formula; space group; case; theory; remark; result; measured
CoNiGeSi; P21; +2% biaxial strain in the (001) plane; DFT-PBEsol; -; "a-axis length 4.595 Å; lattice constant b 4.616 Å; c-axis length 4.433 Å; D_calc 7.713 g/cm3; mean NN distance 2.346 Å; minimum distance from Co to its nearest neighbors 2.305 Å"; -
Mg2GeO4; No. 164; -; DFT-PBEsol; -; cell volume per atom 11 A^3/atom; Mg2GeO4 (Fd-3m): volume = 10.01 Å³/atom (diffraction)
ZrPtSi (zirconium platinum silicide); No. 216; -; PET-MAD-S 1.6+D3(BJ) (machine-learned potential); -; cell volume per atom 19 A^3/atom; ZrPtSi (Pnma): volume = 16.17 Å³/atom (295 K, diffraction)
Cd3PAs; No. 67; -; RPBE; -; theoretical band-gap energy 0.0 eV; -
TiPtSiGe; No. 26; -; DFT-PBE; -; mean density of states in a window of roughly ±0.2 eV centred on E_F 0.621 states/eV per atom; -
Hf2SnO6; P-3m1; -; MACE-MPA-0+D3(BJ) (machine-learned potential); -; cell volume per atom 11 A^3/atom; -
KBiZr2O6 (potassium bismuth zirconium oxide); No. 123; -; DFT-PBEsol; -; heat of formation -2.6 eV atom⁻¹; -
Cs4TlF5 (cesium thallium fluoride); No. 12; -; HSE06@PBE; -; theoretical band-gap energy 5.8 eV; -
HfSnSe2Te2; -; 2D form; DFT (r2SCAN); doubtful; work function 5.6 eV; -
Be2TaVP2 (beryllium tantalum vanadium phosphide); No. 187; -; MACE-MPA-0 (machine-learned potential); doubtful: it relaxed to a cell whose proportions differ from the given one's by over 8%; lowest q = 0 optical phonon frequency ν_opt (minus sign if imaginary) 159.3 cm^-1; -
intermetallic Li2RhPtGa4; No. 166; +1% biaxial strain in the (0001) plane; CHGNet 0.3.0 (machine-learned potential); -; cell volume per atom 14 A^3/atom; -
TiSiO4; No. 9; -; rigid-ion Morse (force field); -; K_0 13 GPa; -
WAsI; No. 187; at 2 GPa; DFT-PBE; -; mean density of states in a window of roughly ±0.2 eV centred on E_F 0.724 states/eV per atom; -
α-Fe2O3; No. 167; -; DFT (r2SCAN); doubtful: the run may have ended in a false, metastable or unconverged electronic or spin state; average electron effective mass 3.17 m₀; -
Ga2AlAs3; Imm2; -; DFT-PBE; -; "D_calc 4.580 g/cm3; mean NN distance 2.482 Å; a-axis length 4.064 Å; lattice constant b 12.18 Å; c-axis length 5.733 Å; mean bond length between the As site and its 4 nearest neighbours 2.485 Å"; -
InAlN2; P3m1; -0.5% uniaxial strain along [0001]; DFT (LDA); -; cell volume per atom 13 A^3/atom; -
willemite-II Si3N4; -; -; DFT-PBE; doubtful: it includes the strain energy of another functional's geometry; heat of formation -1.0 eV atom⁻¹; Si3N4 (P63): formation enthalpy = -828 kJ/mol (powder, 298.15 K, fluorine combustion calorimetry)
intermetallic YMn6Sn6; No. 191; on the lattice of ZrMn6Sn6; DFT (r2SCAN); doubtful: the average over energy may be far from the value at the Fermi level itself, and can even change the other way; "mean density of states in a window of roughly ±0.4 eV centred on E_F 0.494 states/eV per atom; spin polarization near the Fermi level -18.68 %"; -
ScAlO3 (scandium aluminum oxide); No. 155; +1.2% uniaxial strain along [0001]; DFT-PBE; doubtful; harmonic mean of the directional hole effective masses 1.802 m₀; -
Re2SSe3; No. 156; -; DFT (LDA); -; heat of formation -0.2 eV atom⁻¹; -
MoWSe4 (molybdenum tungsten selenide); No. 187; -; PBE+D3(BJ); -; heat of formation -0.6 eV atom⁻¹; -
tetragonal PdF2; -; -; DFT-PBEsol; without LO-TO splitting; highest-frequency Γ mode without LO–TO splitting 391 cm^-1; -
Li2GeTeO6; No. 146; -0.5% biaxial strain in the (11-20) plane; HSE06@PBE; -; theoretical lowest direct band-gap energy E_dir 3.303 eV; unstrained Li2GeTeO6 (R3): band gap = 4.65 eV (powder, diffuse reflectance)
SbSc3O6; R3; -; SevenNet-l3i5+D3(BJ) (machine-learned potential); -; "G_Hill 54.21 GPa; Hill-averaged Young's modulus 141.5 GPa; elastic stiffness constant C11 216.0 GPa; elastic stiffness constant C12 118.7 GPa; elastic stiffness constant C13 75.55 GPa; elastic stiffness constant C33 152.6 GPa"; -
K2CuAs; Cmcm; at 4.5 GPa; DFT-PBE; doubtful; harmonic mean of the directional hole effective masses 2.557 m₀; -
FeSi (iron silicide); No. 225; -; RPBE; not the ground state; total magnetic moment per atom 0.7 μ_B/atom; FeSi (phase not stated): saturation moment per atom = 0.1 μB (5 K, disordered alloy, per Fe atom, magnetisation measurements)
MnFeSe2 (manganese iron selenide); No. 164; -0.8% uniaxial strain along [0001]; DFT-PBE; -; total magnetic moment per atom 1.2 μ_B/atom; -
K2YTe2F; No. 65; -; PET-MAD-S 1.6 (machine-learned potential); -; K_0 36 GPa; -
SrPbTi2O6 (strontium lead titanium oxide); No. 25; +1.5% shear strain between [001] and [100]; DFT-PBEsol; doubtful; average electron effective mass 0.68 m₀; -
In3Al2As5 (indium aluminum arsenide); No. 8; +1.5% biaxial strain in the (100) plane; DFT-PBE; -; cell volume per atom 28 A^3/atom; -
ScAlN2 (scandium aluminum nitride); No. 156; -; PW91; -; theoretical lowest direct band-gap energy E_dir 3.175 eV; -
L10 FePd; No. 123; spins ferromagnetic; DFT-PBE; -; total magnetic moment per atom 1.6 μ_B/atom; Fe0.5Pd0.5 (alloy, Fm-3m): saturation moment per atom = 1.586 μB